compound  symmetry  case  theory  remark  result  experiment
cubic Fe  #225  -  PET-OMat-S (machine-learned potential)  -  volume 10.3 Å³ per atom  volume = 11.58 Å³/atom (diffraction)
InGaAlP3  Cm  neutral P vacancy (next to 1 Al, 1 Ga and 2 In), under +1.6% of biaxial strain in the (100) plane (on the ordered crystal's own axes), 36-atom cell, from the pure elements  SevenNet-0+D3(BJ) (machine-learned potential)  -  defect formation energy 2.41 eV  -
rhombohedral TaNb5Fe7  #160  -  DFT-PBEsol  -  density 9.815 g/cm³; mean distance to the nearest neighbour 2.531 Å; lattice constant a 4.808 Å; lattice constant c 26.27 Å; mean distance from Ta to its 14 nearest neighbours 2.884 Å; mean distance from Nb to its 14 nearest neighbours 2.833 Å  -
trigonal NbMo2  #164  -  DFT-PBE  -  density of states within about 0.2 eV of the Fermi level 0.558 states/eV per atom  -
rhombohedral ScTaC2  #166  neutral B interstitial, 28-atom cell, from the pure elements  DFT (r2SCAN)  doubtful: it includes the strain energy of another functional's geometry  defect formation energy 2.40 eV  -
cubic ordered Mg0.75Zn0.25O  #221  -  rigid-ion Morse (force field)  -  energy of mixing from ZnO and MgO in the Fm-3m structure 2.530 meV/atom  -
rhombohedral SnSb2Te4  #166  -  rev-vdW-DF2  -  lattice constant a 4.368 Å; lattice constant c 41.43 Å  a = 4.304, c = 41.739 Å (trigonal layered R-3m, 300 K, hexagonal setting, powder X-ray diffraction)
rhombohedral Y4AgHg2In  #166  (11-20) surface plane, 5.2 Å film  DFT (r2SCAN)  doubtful  density of states within about 0.2 eV of the Fermi level 1.133 states/eV per atom  -
orthorhombic WHfO4  #31  (100) surface plane, 4.6 Å film  DFT-PBE  -  mean distance to the nearest neighbour 1.962 Å; distance between the film's outermost nuclei 3.056 Å; shortest distance between two atoms 1.879 Å  -
epsilon-Cu3Sb  Pmmn  -  MACE-MPA-0 (machine-learned potential)  -  energy of formation 0.07 eV per atom  Cu3Sb (phase not stated): formation enthalpy = -2.5 kcal/mol, or -0.0271 eV/atom (298 K)
KIn3  Fm-3m  -  DFT-PBEsol  doubtful  density of states within about 0.2 eV of the Fermi level 0.204 states/eV per atom; mean Fermi velocity 7.105 10⁵ m/s  -
orthorhombic SiC  #36  substitutional B impurity at the C site (site 1 of 2), under +2% of biaxial strain in the (11-20) plane, 1 in 16  DFT-PBEsol  -  lattice constant a 3.068 Å; lattice constant b 5.441 Å; lattice constant c 10.28 Å; mean distance from the doped site to its 4 nearest neighbours 1.966 Å; change in volume per atom 0.213 %  -